DFT results

Calculations on molybdenum dinitride (space group No. 181) with optB88-vdW yield a volume of 20.8 Å^3/atom.
Calculations on ZrNiCuAl (space group No. 216) (biaxially strained by -0.75% in the (001) plane) with MACE-MPA-0 (machine-learned potential) (remark: without LO-TO splitting) yield a top zone-centre optical mode of 269 cm-1.
Calculations on Cs4BaSr3Bi4 (space group I-42m) (-1.6% biaxial strain in the (001) plane) with TASK yield a computed bandgap energy of 2.58 eV.
With DFT-PBEsol, we obtain for NaLiBe2Sb2 (space group No. 12) a length of lattice vector a of 7.148 Å, a cell parameter along the b axis of 4.129 Å, a cell length c of 7.887 Å, a calculated density of 4.158 g/cm3, a mean nearest-neighbour (NN) spacing of 2.628 Å and an average bond length from Li to its 6 closest atoms of 2.607 Å.
Experiment gives unstrained LaCo2B2 (I4/mmm) a = 3.616, c = 10.215 Å (powder, X-ray diffraction). Calculations on LaCo2B2 (space group No. 139) (biaxially strained by -2% in the (001) plane) with DFT-r2SCAN yield a length of lattice vector a of 3.509 Å, a cell length c of 10.47 Å, a calculated density of 7.172 g/cm3, a mean nearest-neighbour (NN) spacing of 2.172 Å, a shortest center-to-vertex distance in the La coordination polyhedron of 3.038 Å and a longest La bond length in the first coordination shell of 3.509 Å.
With optB88-vdW, we obtain for RuRh4Al5 (space group No. 123) a computed bandgap energy of 0.00 eV.
Calculations on InAlSe3 (space group No. 12) (at a pressure of 3 GPa) with rVV10 (remark: without LO-TO splitting) yield a top zone-centre optical mode of 378 cm-1.
Calculations on Ca3BAsO3 (space group P63/mmc) with SCAN+rVV10 yield a direction-averaged hole mass m_h (harmonic mean) of 0.816 mₑ.
With DFT (LDA), we obtain for IrRh (space group No. 166) a volume of 13.5 Å^3/atom.
With DFT-HSE06, we obtain for Sc3Pb (space group No. 194) a lowest q = 0 optical phonon frequency ν_opt (minus sign if imaginary) of 78.48 cm-1.
Experiment gives CdO (monteponite, Fm-3m) a bulk modulus of 148 GPa (298 K, isothermal, K' fixed at 4). With PET-OMAD-S (machine-learned potential), we obtain for cadmium monoxide (space group No. 194) a bulk modulus of 116 GPa.
With HSEsol, we obtain for In3Al2P2Sb3 (space group No. 160) (uniaxially strained by -1.5% along [1-100]) a strain energy per atom of 1.652 meV atom⁻¹ and a tension-positive uniaxial stress of -1.200 GPa.
With DFT-r2SCAN, we obtain for Zn2GeSiN4 (space group I-42m) (-1% uniaxial strain along [001]) a strain averaged over the two transverse directions of 0.325 %.
Calculations on AsTaO4 (space group No. 30) with DFT-r2SCAN yield a volume of 12.7 Å^3/atom.
With DFT-HSE06, we obtain for LaFeSi3 (space group No. 107) (remark: without LO-TO splitting) a top zone-centre optical mode of 395 cm-1.
Calculations on Sc4TiNbIn6 (space group No. 139) with PET-OMat-S (machine-learned potential) yield a Hill shear modulus of 46.00 GPa, a VRH-averaged elastic modulus E of 115.9 GPa, a c11 of 122.2 GPa, a c12 of 63.19 GPa, a c13 of 52.98 GPa and a c33 of 141.8 GPa.
Calculations on LuPd (space group No. 63) with PET-MAD-S 1.6 (machine-learned potential) yield a lowest q = 0 optical phonon frequency ν_opt (minus sign if imaginary) of 85.12 cm-1.
Calculations on Zr3TiSe2Te6 (space group No. 10) (biaxially strained by +2% in the (001) plane) with mBEEF yield a density of electronic states g(E) within roughly 0.4 eV on either side of the Fermi level of 0.287 states/eV per atom.
With rVV10, we obtain for TlNbOBr4 (space group No. 5) ([010], [100] shear strain component = +1.8%) a lowest q = 0 optical phonon frequency ν_opt (minus sign if imaginary) of 28.27 cm-1.
Calculations on RbAgBr2 (space group No. 129) with r2SCAN+D3(BJ)-ATM yield a direction-averaged hole mass m_h (harmonic mean) of 1.028 mₑ.
With rVV10, we obtain for TiSnPtSe6 (space group No. 156) a formation enthalpy of -0.55 eV atom⁻¹.
Experimentally, TiS3 (P21/m) has a volume of 18.12 Å³/atom (293 K, diffraction). Calculations on titanium trisulphide (space group No. 63) with DFT (LDA) yield a volume of 17.4 Å^3/atom.
With r2SCAN+rVV10, we obtain for WSTe (space group No. 164) a calculated density of 8.765 g/cm3, a mean nearest-neighbour (NN) spacing of 2.578 Å, a length of lattice vector a of 3.385 Å, a cell length c of 13.12 Å and a ⟨d_NN⟩ (W site, 6-fold coordination) of 2.578 Å.
Calculations on InBi3Sb4O12 (space group P1) with DFT-r2SCAN yield a direction-averaged hole mass m_h (harmonic mean) of 2.091 mₑ and a Γ-point frequency of the computational cell's topmost phonon branch of 698.3 cm-1.
Calculations on RbMgBi (space group No. 129) (under biaxial strain of -2.25% in the (110) plane, other dimensions fixed) with DFT (LDA) yield a strain energy per atom of 6.547 meV atom⁻¹ and a half-trace of the in-plane stress tensor (compression negative) of -1.498 GPa.
Calculations on Ir2CoNiCu2Al6 (space group No. 107) with PBEsol+SOC (remark: doubtful: it includes the strain energy of another functional's geometry) yield an excess enthalpy over a mechanical mixture of P4mm IrCoCuAl3 and P4mm IrNiCuAl3 of 1.120 meV atom⁻¹.
With DFT-HSE06, we obtain for SrLaCu (space group No. 63) a volume of 35.8 Å^3/atom.
With DFT-r2SCAN, we obtain for KYS2 (space group R-3m) (+2% biaxial strain in the (11-20) plane, other dimensions held) a lowest q = 0 optical phonon frequency ν_opt (minus sign if imaginary) of 93.65 cm-1, a ⟨ε_∞⟩ of 4.338 and an orientationally averaged refractive index in the long-wavelength limit of 2.083.
With DFT-r2SCAN, we obtain for Hf3PtS3Se5 (space group P3m1) (-1% biaxial strain in the (0001) plane) a computed minimum direct band gap of 1.181 eV.
With DFT-HSE06, we obtain for Ga5Sb3Se3 (space group No. 25) a computed minimum direct band gap of 0.830 eV.
With r2SCAN+D3(BJ), we obtain for HfTiSe2Te2 (space group No. 6) a lowest q = 0 optical phonon frequency ν_opt (minus sign if imaginary) of 76.77 cm-1.
With WC, we obtain for Ca3AuAl3Si2 (space group P-62m) (remark: doubtful: it includes the strain energy of another functional's geometry) a formation enthalpy of -0.59 eV atom⁻¹.